rhombohedral boron carbide (space group R-3m)
functional: rev-vdW-DF2
average volume per atom: 7 Å3/atom

gamma-phase Ni2Zn11
functional: rev-vdW-DF2
average volume per atom: 14 Å3/atom
measured: volume = 13.65 Å³/atom (diffraction)

tetragonal Ru2Al3 (space group I4/mmm)
functional: rev-vdW-DF2
average volume per atom: 14 Å3/atom

hexagonal hafnium tribromide (HfBr3) (space group P6_3/mcm)
functional: rev-vdW-DF2
remark: has imaginary modes; open d shells are described poorly without a U
average volume per atom: 30 Å3/atom